According to optB86b-vdW, face-centered cubic palladium has a lattice constant a of 3.909 Å. Experiment gives it a = 3.891 Å.

At the r2SCAN+D4 level, α-Bi2O2(SeO3) (space group Aem2) shows a lattice constant a of 11.376 Å, a lattice constant b of 16.286 Å and a lattice constant c of 5.484 Å. In experiments on it, a = 11.425, b = 16.244, c = 5.487 Å (293 K, diffraction, on the paper's own axes).

According to revTPSS, cubic Be3Mn4Si3O12S (space group P-43n, no. 218) has a lattice constant a of 8.286 Å. In the lab, it shows a = 8.29 Å (helvite).

According to optB88-vdW, GdScO3 (space group Pnma) has a lattice constant a of 5.768 Å, a lattice constant b of 7.959 Å and a lattice constant c of 5.493 Å. When it is measured, a = 5.745, b = 7.929, c = 5.481 Å (diffraction, on the paper's own axes).

At the DFT (r2SCAN) level, triclinic NbBr5 (niobium pentabromide) (space group P-1, no. 2) shows a lattice constant a of 6.709 Å, a lattice constant b of 7.283 Å, a lattice constant c of 9.846 Å, a cell angle β of 90.94 degrees and a cell angle γ of 116.11 degrees.

According to r2SCANh, Zr2Ga (space group I4/mcm) has a lattice constant a of 6.702 Å and a lattice constant c of 5.434 Å. Experimentally, it has a = 6.712, c = 5.443 Å (CuAl2 type).

At the hybrid DFT (HSE06) level, yellow-phase CsSnI3 (space group Pnma) shows a lattice constant a of 10.777 Å, a lattice constant b of 4.788 Å and a lattice constant c of 17.950 Å. In the lab, CsSnI3 (Pnma) shows a = 10.35, b = 4.763, c = 17.684 Å (300 K, X-ray diffraction, on the paper's own axes).

At the HSE06+D3 level, tetragonal FeGa3 (iron trigallide) (space group P4_2/mnm, no. 136) shows a lattice constant a of 6.121 Å and a lattice constant c of 6.346 Å. As measured, FeGa3 (P42/mnm) has a = 6.262, c = 6.556 Å.